{"compound": "zircon-type LuVO4", "space_group": "I41/amd", "system": "Ta substituting for Lu, 1 in 6", "method": "HISS", "remark": "doubtful", "theoretical maximum gap around the Fermi energy [eV]": 2.950, "observed": "LuVO4 (I41/amd): optical gap = 3.76 eV (at an unstated temperature, by optical absorption, on a single crystal)"}
{"compound": "B2 WMo", "space_group": "Pm-3m", "method": "r²SCAN+rVV10", "DOS within ~0.4 eV of E_F [states/eV per atom]": 0.487}
{"compound": "Zn₂PbSnTe₄", "space_group": "P2/m", "method": "PET-OMAD-S (machine-learned potential)", "modulus of rigidity (Hill average) [GPa]": 18.22, "Young's modulus E in the Hill approximation [GPa]": 48.75, "highest phonon frequency at q = 0 for the cell used in the calculation [cm⁻¹]": 132.2, "ν_H": 0.338, "v_L (polycrystal) [km/s]": 3.162, "v_t (polycrystal) [km/s]": 1.565}
{"compound": "TiMn₂Pt", "space_group": "P4/mmm", "method": "r2SCAN", "unit-cell edge length a [angstrom]": 3.861, "unit cell dimension c [angstrom]": 3.959}
{"compound": "Au₂Cu₃InSn₆", "space_group": "P3̄m1", "system": "neutral Cu monovacancy (V_Cu) (next to 2 Au and 6 Sn), 36-atom supercell, referenced to the pure elements", "method": "HSE06", "remark": "doubtful: it includes the strain energy of another functional's geometry", "formation energy [eV]": 0.26}
{"compound": "ordered Zr₀.₅Ti₀.₅Se₂", "space_group": "P2/m", "system": "Sn-for-Se substitution (Sn_Se) (next to 1 Ti and 2 Zr), substitution level 1/16", "method": "HSE06", "DOS within ~0.4 eV of E_F [states/eV per atom]": 0.350}
{"compound": "HfTa2SiGe", "space_group": "Pmc21", "method": "SCAN+rVV10", "DOS within ~0.4 eV of E_F [states/eV per atom]": 0.281, "energy relative to the composition-weighted average of HfTa₂Si₂ and HfTa₂Ge₂ in their P4/mbm forms [meV/atom]": -0.257}
{"compound": "Cu7Au", "space_group": "P-6m2", "method": "PBEsol", "V/N [Å³/atom]": 12.2}